First-principles data

RbAuBr3 (space group C2/m), no spin
functional: r2SCAN+rVV10
volume: 32.5 Å³/atom
lab value: RbAuBr3 (C2/m): volume = 33.93 Å³/atom (diffraction)

CrAcO3 (space group Pm-3m)
functional: r2SCAN+U
formation energy: -3.20 eV/atom

NaMg3InS5 (space group C2/m)
functional: DD-RSH-CAM with spin-orbit coupling
computed band gap: 3.68 eV

Co2FeMn4 (space group P4/nmm)
functional: r2SCAN
largest atomic moment: 3.78 μB
magnetisation: 0.00 T
size of the spin polarisation at Fermi level: 0.0 %

PdNiRb2F6 (space group P4/mmm)
functional: r2SCAN+U
largest atomic moment: 1.72 μB
magnetisation: 0.00 T

FeMnF6 (space group P2/c)
functional: r2SCAN+U
computed least direct gap: 1.00 eV

Be4TeO7 (space group F-43m)
functional: AFQMC on cohesion (with the RPA's size correction)
cohesive energy by AFQMC: 5.39 eV per atom
share of the cohesive energy that comes from correlation: 33 %

CrI2 (space group P63/mcm)
functional: r2SCAN+rVV10
magnetic moment: 1.33 μB/atom

Mn3SbN (space group P-4m2)
functional: r2SCAN
shear modulus: 48 GPa
Young's modulus: 121 GPa

B2 PtSc(211) surface (space group Pm-3m)
functional: r2SCAN
work function: 3.42 eV

MnCu2Te2 (space group C2/c)
functional: r2SCAN+rVV10
volume: 23.1 Å³/atom

Gd2Mg7Ru (space group P4/mmm)
functional: r2SCAN
computed band gap: 0.00 eV

HgIBr (space group Pna21)
functional: r2SCAN+rVV10
formation energy: -0.41 eV/atom

FeMnYO4 (space group C2/m)
functional: r2SCAN
formation energy: -2.55 eV/atom

TiRaO3 (space group Cmcm)
functional: r2SCANh
volume: 18.7 Å³/atom

Ni9Nb2Ti (space group I4/mmm)
functional: r2SCAN
volume: 11.9 Å³/atom

Rh2Co3Fe11 (space group Pm-3m)
functional: r2SCAN
largest atomic moment: 3.03 μB
magnetisation: 2.30 T
size of the spin polarisation at Fermi level: 44 %
lead of parallel spins over the best other order: 262.7 meV per magnetic atom

Cu2OCl2 (space group I41/amd)
functional: PBE
formation energy: -0.55 eV/atom
lab value: Cu2OCl2 (Fddd): formation enthalpy = -384.6 kJ/mol (298 K)

SnRhNb (space group F-43m)
functional: r2SCAN+rVV10
formation energy: -0.58 eV/atom

Cs2Cr2Cl5F (space group Cc)
functional: r2SCAN+U+rVV10
volume: 25.4 Å³/atom

VZrGe (space group I4/mmm)
functional: PBE
formation energy: -0.67 eV/atom

InSbF6 (space group R-3)
functional: HSE06
computed band gap: 3.98 eV

PdMnAs (space group P-62m)
functional: r2SCAN
formation energy: -0.43 eV/atom

AlSi4C4N (space group R3m)
functional: HSEsol
formation energy: -0.54 eV/atom